formula & symmetry & system & functional & remark & result & lab value \\
\hline
SnZrO3 & P4mm & - & DFT-r2SCAN & - & hole mass (harmonic mean over directions) 0.546 m_e; energy relative to the Pm-3m structure -120.4 meV/atom & - \\
TiSnSSe3 & - & two-dimensional crystal & LDA (VWN) & - & calculated band gap 0.00 eV & - \\
CrTi2VC4 & C2/m & -0.8% equibiaxial strain in (100) & DFT-r2SCAN & - & volume 9.2 Å³ per atom & - \\
W2ZrN3 & P3m1 & using the W2MoN3 cell parameters & rVV10+SOC & - & density of states within about 0.4 eV of the Fermi level 0.474 states/eV per atom & - \\
NbBGe2 & P3m1 & - & DFT-PBEsol & - & volume 16.6 Å³ per atom & - \\
LiLaCdP2 & Pmmm & pressure: 5 GPa & DFT-PBEsol & - & calculated band gap 0.00 eV & - \\
Sc2InAlN4 & Pmmm & pressure: 20 GPa & DFT-PBEsol & - & electron effective mass 0.24 electron masses & - \\
In2GaPAs2 & Imm2 & - & DFT-PBEsol & doubtful: it includes the strain energy of another functional's geometry & formation energy -0.21 eV per atom & - \\
alpha-AuO2F6 & - & pressure: 2 GPa & optB88-vdW & - & calculated band gap 0.00 eV & - \\
InGaAl2O6 & R3 & - & DFT-PBEsol & - & volume 9.8 Å³ per atom & - \\
ZnIn2SiO6 & P4/mmm & - & SevenNet-0 (machine-learned potential) & - & formation energy -1.29 eV per atom & - \\
Ba4Ni9In13 & P-6m2 & - & DFT-PBE & - & lattice constant a 12.21 Å; lattice constant c 4.453 Å & - \\
BaAl2TiO6 & P4/mmm & on the lattice of BaAl2HfO6 & DFT-r2SCAN & - & calculated band gap 0.60 eV & - \\
Al4PAs2Sb & Pmm2 & uniaxial ε_[001] = +1%, ε⊥ = 0 & DFT-PBEsol & - & mean distance to the nearest neighbour 2.474 Å; shortest distance from Al to its first shell of neighbours 2.420 Å; longest distance from Al to its first shell of neighbours 2.620 Å & - \\
CsLaS2 & R-3m & - & PBE+D3 & - & calculated smallest direct gap 2.681 eV & - \\
SnGe5 & I-4m2 & - & revTPSS & - & calculated band gap 0.00 eV & - \\
Ni4AuAgSn4 & Pm & - & vdW-DF-cx & doubtful: it includes the strain energy of another functional's geometry & formation energy -0.20 eV per atom & - \\
GaAl3N4 & P3m1 & - & DFT-r2SCAN & - & electron effective mass 0.29 electron masses & - \\
GaAl & R-3m & - & DFT (LDA) & doubtful: it includes the strain energy of another functional's geometry & formation energy 0.03 eV per atom & - \\
Sc2CoIrO6 & C2/m & - & optB88-vdW & doubtful & hole mass (harmonic mean over directions) 2.273 m_e & - \\
Cs2Tl2I3Cl3 & R3m & - & DFT (LDA) & - & hole mass (harmonic mean over directions) 0.655 m_e & - \\
TiSi3O8 & R3m & - & DFT-r2SCAN & doubtful: it includes the strain energy of another functional's geometry & formation energy -3.06 eV per atom & - \\
O3-NaScO2 & R-3m & - & DFT-PBE & - & volume 12.0 Å³ per atom & volume 11.77 Å³/atom (diffraction) \\
HfTaNb2N4 & Pmm2 & -1.5% equibiaxial strain in (001) & DFT (LDA) & - & density of states within about 0.2 eV of the Fermi level 0.311 states/eV per atom; mean in-plane stress, positive in tension -10.90 GPa & - \\